DFT results

CdI2-type silicon disulfide, uniaxial [11-20] strain of +1% / PBEsol+D3(BJ) (remark: without LO-TO splitting) / highest phonon wavenumber at q = 0 (without LO–TO splitting): 581 cm-1; vs experiment: unstrained SiS2 (bulk chain structure of edge-sharing tetrahedra, Ibam): highest zone-centre phonon 630 cm⁻¹ (Raman)
Cu2MgSiS4 [Pmn2_1] / DD-r²SCANH / computed E_gap: 3.33 eV; vs experiment: band gap 3.2 eV (powder, UV/Vis/NIR diffuse reflectance)
InKSe2 [I-4m2] / PBEsol (remark: doubtful) / ⟨ε∞⟩: 6.060 / directionally averaged long-wavelength refractive index: 2.462
α-Zn2V2O7 [C2/c], -1.5% uniaxial strain along [001] / r²SCAN+rVV10 / E(ε) − E(0): 1.011 meV per atom / axial stress under uniaxial loading (tensile positive): -1.632 GPa
Ba4N2FCl [R-3m] / r2SCAN (remark: without LO-TO splitting) / highest phonon wavenumber at q = 0 (without LO–TO splitting): 425 cm-1
Ni2TiLa [Amm2] / HSE06 (remark: doubtful: the average over energy may be far from the value at the Fermi level itself, and can even change the other way) / density of electronic states g(E) within roughly 0.2 eV on either side of the Fermi level: 0.699 states/eV per atom
SrBaK2Sb2 [P-4m2] / HSE06 / formation enthalpy: -0.86 eV per atom
SnSrBa [F-43m] / TASK / directionally averaged hole effective mass (harmonic mean): 0.762 m_0
B2 nickel monoaluminide [Pm-3m], uniaxial [110] strain of -1% / LDA / density of electronic states g(E) within roughly 0.2 eV on either side of the Fermi level: 0.394 states/eV per atom / average Fermi velocity: 7.277 10⁵ m/s / E(ε) − E(0): 1.007 meV per atom / axial stress under uniaxial loading (tensile positive): -2.691 GPa
Sc3AlO6 [R3] / MACE-MPA-0 (machine-learned potential) / bulk modulus B: 178 GPa
In5Al3N4Sb4 [R3m] / PET-OMat-S (machine-learned potential) / volume: 21.4 Å^3/atom
4H-elemental silver / TM / volume: 16.8 Å^3/atom; vs experiment: volume 18.04 Å³/atom (diffraction)
Zr3HfO8 [Pm] / AM05 / computed E_gap: 2.98 eV
ZrGe2C3 [Imm2] / r2SCAN / average electron effective mass: 0.35 m_0
SnCaRb2O4 [P2/m] / r2SCAN / average electron effective mass: 0.34 m_0
ZrHfBa2O6 [Fm-3m], (001) biaxial strain, ε∥ = -3%, ε⊥ = 0 / MACE-MPA-0+D3(BJ) (machine-learned potential) / lowest zone-center optical phonon frequency (negative if imaginary): -108.9 cm-1
SnCdSeTe [Pmc21] / rVV10 / volume: 29.8 Å^3/atom
Ag3Sb [Pmmn], +1.5% (010) biaxial strain / r2SCAN / first-shell Ag bond distance (max.): 3.176 Å / strain along the (010) plane normal: -1.559 %
CsGaGeSeS3 [P1] / PBEsol / computed smallest direct gap: 1.668 eV
ZrAu2P2 [P-3m1] / HSE06 (remark: without LO-TO splitting) / highest phonon wavenumber at q = 0 (without LO–TO splitting): 300 cm-1
Cd3ZnBa2Ge4 [C222], using the Ba2MgCd3Ge4 cell parameters / LDA (remark: doubtful) / density of electronic states g(E) within roughly 0.2 eV on either side of the Fermi level: 0.320 states/eV per atom
GaNbO4 (gallium niobate) [F-43m], uniaxial [110] strain of +0.75% / r²SCANh / computed E_gap: 6.42 eV
Al4NiSi [P4/mmm] / PET-OMat-S (machine-learned potential) / volume: 16.5 Å^3/atom
SnCu4Pd [F-43m] / SCAN / volume: 13.4 Å^3/atom
Ca3PBr3 [Pm-3m], uniaxial [001] strain of -0.5% / r2SCAN (remark: without LO-TO splitting) / highest phonon wavenumber at q = 0 (without LO–TO splitting): 234 cm-1
CaS3 (calcium trisulfide) [Aea2], -2.25% (001) biaxial strain / r2SCAN / volume: 21.9 Å^3/atom
YScAg4 [C2/m], +0.5% biaxial strain in the (010) plane / LDA / volume: 18.7 Å^3/atom
Mn2LaGe2 [Fmmm] / PET-OMat-S (machine-learned potential) / volume: 18.3 Å^3/atom
InYSe2 [R-3m] / M06-SX / computed smallest direct gap: 2.223 eV
Zr4N3 [I4/mmm] / PET-MAD-S 1.6 (machine-learned potential) / shear modulus (VRH average): 123.9 GPa / E_VRH: 305.4 GPa / elastic stiffness c11: 394.1 GPa / elastic stiffness c12: 80.27 GPa / elastic stiffness c13: 94.85 GPa / elastic stiffness c33: 382.3 GPa
WRuNi2 [P4/mmm] / PBEsol / lowest zone-center optical phonon frequency (negative if imaginary): 134.4 cm-1 / ρph(300 K) in the ab plane: 20.08 μΩ cm / c-axis ρe-ph at 300 K: 18.76 μΩ cm / λep: 0.313 / average distance an electron travels between collisions at 300 K: 7.770 nm
MgP2 [Pna2_1] / PET-OMAD-S (machine-learned potential) / volume: 23.0 Å^3/atom